Calculated properties

crystal & space group & system & experiment & functional & remark & result \\
\hline
InNaRb₂I₄ & P2/m & - & - & evGW0@r²SCAN & - & computed band gap 4.69 eV \\
YRh2PtB & P4/mmm & on the lattice of LaRh2PtB & - & OFR2 & - & computed band gap 0.00 eV \\
Sn₂CaTe₃ & P3̄m1 & - & - & DFT (r2SCAN) & - & electron effective mass 0.19 m_e \\
AlAgZr₂ & I4/mmm & - & - & rev-vdW-DF2 & - & density of states within about 0.2 eV of the Fermi level 0.896 states/eV per atom; mean Fermi velocity 3.927 10⁵ m/s \\
Ba2GaSbO6 & Fm-3m & - & - & hybrid DFT (HSE06) & - & computed smallest direct gap 2.255 eV; shear modulus (Hill average) 88.87 GPa; Young's modulus (Hill average) 224.8 GPa; elastic constant C11 231.0 GPa; elastic constant C12 123.4 GPa; elastic constant C44 124.4 GPa \\
Au₄Nb & I4/m & -1.6% uniaxial strain parallel to [001] & - & hybrid DFT (HSE06) & without LO-TO splitting & highest zone-center phonon 164 cm-1 \\
CoSi & Pnma & -1.2% biaxial strain in the (001) plane & unstrained CoSi (P213): highest zone-centre phonon 420 cm⁻¹ (single crystal, infrared reflectivity) & MACE-MPA-0 (machine-learned potential) & without LO-TO splitting & highest zone-center phonon 393 cm-1 \\
Si6GeCSn4 & C2 & +2.4% biaxial strain in the (001) plane & - & DFT (r2SCAN) & - & lowest optical phonon at the zone centre (negative if imaginary) 72.77 cm⁻¹ \\
Li2MgZnH6 & R3 & at 3 GPa & - & DFT (r2SCAN) & - & change in volume -5.721 % \\
LiCu2Ge & Fm-3m & on the lattice of LiAg2Ge & - & PET-OMAD-S (machine-learned potential) & - & elastic constant C11 31.08 GPa; elastic constant C12 23.86 GPa; elastic constant C44 -194.5 GPa \\
MoV & P4/nmm & superlattice with 2/2 periodicity & - & PET-OMAD-S (machine-learned potential) & - & shear modulus (Hill average) 58.63 GPa; Young's modulus (Hill average) 161.1 GPa; Poisson's ratio (Hill average) 0.374; longitudinal speed of sound in a polycrystal 5.806 km/s; transverse speed of sound in a polycrystal 2.603 km/s; elastic Debye temperature 361.9 K \\
SrAgPO4 & Cmcm & - & - & Hartree-Fock & - & elastic Debye temperature 361.0 K \\
Ca2Pb3Bi2O2 & P-4m2 & - & - & vdW-DF-cx & without LO-TO splitting & highest zone-center phonon 310 cm-1 \\
BiCdNa & F4̄3m & - & - & DFT-LDA & - & computed band gap 0.00 eV \\
Rb2Li2SeTe & P4mm & - & - & DFT (PBEsol) & - & formation energy -1.11 eV/atom \\
ordered Mg₀.₈₇₅Cd₀.₁₂₅O & Pmmm & fixed Mg₇ZnO₈ cell & - & DFT (r2SCAN) & - & mean distance to the nearest neighbour 2.046 Å; mean distance from the Cd site to its 6 nearest neighbours 2.219 Å \\